PtAl3 (#62) was studied in DFT (r2SCAN), where its volume per atom equals 16.3 Å³/atom.
RaAgF6 (#2) was studied in r2SCAN+rVV10, where its volume per atom equals 14.8 Å³/atom.
KMgCuC4 (#93) was studied in hybrid DFT (HSE06), where its computed minimum direct band gap equals 1.88 eV.
Within r2SCAN+U, LiVO2 (#12) is found to have a maximum on-site magnetic moment of 1.48 μ_B, a μ_0M of 0.00 T and an energy gain of the FM state over the most stable alternative spin configuration of -57 meV per magnetic atom.
V3Pd2H3 (#139) was studied in DFT (r2SCAN), where its theoretical density equals 8.06 g/cc and its cohesive energy E_c equals 3.88 eV/atom.
iron oxychloride (FeOCl) (#84) was studied in r2SCAN+rVV10, where its volume per atom equals 15.4 Å³/atom. In experiments on FeOCl (Pmmn), the volume is 16.47 Å³/atom (diffraction).
Within DFT (r2SCAN), ScMn3FePt5 (#109) (remark: the magnetic order is undecided) is found to have a magnetic moment per atom of 0.00 μB/atom.
Within hybrid DFT (HSE06), HfTeS (#156) is found to have a computed minimum direct band gap of 1.24 eV.
Within DFT (r2SCAN), RbMn4O8 (#12) (remark: the magnetic order is undecided) is found to have a maximum on-site magnetic moment of 2.74 μ_B, a μ_0M of 0.00 T, a magnitude of the spin polarization at the Fermi level of 0.0 % and an energy gain of the FM state over the most stable alternative spin configuration of -6 meV per magnetic atom.
Within DFT (r2SCAN), ThNi2B2 (#15) is found to have a magnetic moment per atom of 0.00 μB/atom.
manganese dioxide (MnO2) (#63) was studied in r2SCAN+U, where its energy gain of the FM state over the most stable alternative spin configuration equals -19.3 meV per magnetic atom.
Li2TaSbO6 (#146) was studied in hybrid DFT (HSE06), where its computed bandgap energy equals 4.91 eV.
Within hybrid DFT (HSE06), Sr2TaMoO6 (#87) is found to have a maximum on-site magnetic moment of 1.57 μ_B, a μ_0M of 0.00 T and an energy gain of the FM state over the most stable alternative spin configuration of -74 meV per magnetic atom.
Within DFT (r2SCAN), ZnAlPSe (#55) is found to have a computed minimum direct band gap of 2.34 eV.
Within DFT (r2SCAN), Mg(ClO4)2 (C2/m) is found to have a formation energy of -0.53 eV/atom. As measured, Mg(ClO4)2 (P21/c) has a formation enthalpy of -588.3 kJ/mol (298 K).
CaMg2 (#191) (ISPIN = 1) was studied in DFT (PBE), where its theoretical density equals 1.69 g/cc, its cohesive energy E_c equals 1.68 eV/atom and its D(E_F) equals 0.82 per eV per atom.
TiPdP (#189) was studied in DFT (r2SCAN), where its maximum on-site magnetic moment equals 0.47 μ_B, its μ_0M equals 0.17 T, its magnitude of the spin polarization at the Fermi level equals 32 % and its energy gain of the FM state over the most stable alternative spin configuration equals 1.5 meV per magnetic atom.
Cs2CuO2 (#72) was studied in DFT (r2SCAN), where its volume per atom equals 22.5 Å³/atom. Measurements on Cs2CuO2 (I4/mmm) find a volume of 23.03 Å³/atom (diffraction).
Within DFT (r2SCAN), Mn2Sb2Te5 (#194) is found to have a volume per atom of 30.0 Å³/atom.
Within G0W0@r2SCAN, BHS (#198) (start: r²SCAN) is found to have a lowest direct QP gap from one-shot GW starting from r2SCAN of 5.32 eV and an E_g,dir − E_g (G0W0 on r2SCAN) of 0.06 eV.
Within DFT (r2SCAN), BaNi2Ga2 (#139) is found to have a formation energy of -0.35 eV/atom.
Within DFT (r2SCAN), NiCO3 (R-3c) is found to have a maximum on-site magnetic moment of 1.67 μ_B, a μ_0M of 0.00 T and an energy gain of the FM state over the most stable alternative spin configuration of -9 meV per magnetic atom. In experiments on it, the ordered moment is 1.9 μB (for Ni, at 4.5 K, by neutron diffraction, on a powder).
Within HSE06+D3, CaCu3As2 (R-3m) is found to have a formation energy of -0.38 eV/atom.
Within DFT (r2SCAN), RuPt2Al3 (P-3m1) is found to have a theoretical density of 11.39 g/cc, a cohesive energy E_c of 5.67 eV/atom and a D(E_F) of 0.50 per eV per atom.